cubic palladium tin germanide (PdSnGe) (F-43m, no. 216) by HSE06 => calculated band gap 0.00 eV
K5AgSb2 (R-3m) by r2SCAN+rVV10 => electron density of states mass 0.22 m_e, effective density of conduction states at 300 K 2.5e+18 per cm³, distance to the next conduction band 1.51 eV, hole mass 2.7 m_e, hole density of states mass 7.2 m_e, effective density of valence states at 300 K 4.8e+20 per cm³
orthorhombic Y<sub>3</sub>Fe<sub>2</sub>Ga<sub>9</sub> intermetallic (Immm, no. 71) by r²SCAN => mean Bader basin volume (Y) 15.8 Å³, mean Bader basin volume (Fe) 14.8 Å³, mean Bader basin volume (Ga) 18.8 Å³
orthorhombic Fe<sub>3</sub>Cu intermetallic (Cmmm, no. 65) by r²SCAN => mean Bader charge (Fe) 0.07 e, mean Bader charge (Cu) -0.21 e
cubic scandium ruthenium arsenide (Sc<sub>4</sub>Ru<sub>7</sub>As<sub>6</sub>) (Im-3m, no. 229) by r²SCAN => states at the Fermi level 0.57 per eV per atom
cubic silver manganese oxide (AgMn<sub>7</sub>O<sub>12</sub>) (Im-3, no. 204) by r2SCAN+U => shear modulus 75.2 GPa, Young's modulus 201 GPa, Poisson ratio 0.34, density 5.73 g/cm³, hydrostatic bulk modulus 204 GPa, universal anisotropy index 0.03
orthorhombic C<sub>3</sub>H<sub>8</sub>N<sub>2</sub>O<sub>6</sub>Zn (P2<sub>1</sub>2<sub>1</sub>2<sub>1</sub>, no. 19) by r2SCAN+rVV10 => volume 9.8 Å³ per atom [observed: volume 10.02 Å³/atom (120 K, diffraction)]
monoclinic Sb<sub>2</sub>O<sub>2</sub>(Se<sub>2</sub>O<sub>5</sub>)(SeO<sub>3</sub>)<sub>2</sub> (Pc, no. 7) by r²SCAN => volume 14.1 Å³ per atom
orthorhombic erbium iridium germanide (ErIrGe) (Pnma, no. 62) by r²SCAN => colour CIELAB (L*) 71, colour CIELAB (a*) -2, colour CIELAB (b*) 0.00, colour CIELAB (C*) 2
rhombohedral B<sub>2</sub>S<sub>3</sub> (R-3c, no. 167) by r2SCAN+rVV10 => electrons per atom (filled shells, B 2p) 2.3, electrons per atom (filled shells, S 3p) 4.2, band centre from the valence band top (filled shells, S 3p) -2.65 eV
tetragonal Ni<sub>2</sub>IrPt intermetallic (P4/mmm, no. 123) by r²SCAN => formation energy -0.04 eV per atom
orthorhombic cesium sodium vanadium selenide (CsNaVSe<sub>3</sub>) (Cmcm, no. 63) by r2SCAN+rVV10 => nearest neighbours (V–Se) 2.25 Å, nearest neighbours (Na–Se) 2.81 Å, nearest neighbours (Cs–Se) 3.54 Å
triclinic C<sub>24</sub>H<sub>18</sub>Cl<sub>2</sub>N<sub>2</sub>PdS<sub>2</sub> (P-1, no. 2) by HSE06 => calculated band gap 1.97 eV
orthorhombic strontium cadmium uranium sulfide (Sr<sub>2</sub>CdUS<sub>5</sub>) (Cmc2<sub>1</sub>, no. 36) by r2SCAN+rVV10 => volume 24.5 Å³ per atom
monoclinic rubidium indium tantalum chloride (RbIn<sub>2</sub>TaCl<sub>8</sub>) (P2/m, no. 10) by r2SCAN+rVV10 => volume 30.5 Å³ per atom
Sc3InO (Cmcm) by r²SCAN => colour CIELAB (L*) 79, colour CIELAB (a*) -4, colour CIELAB (b*) 8, colour CIELAB (C*) 9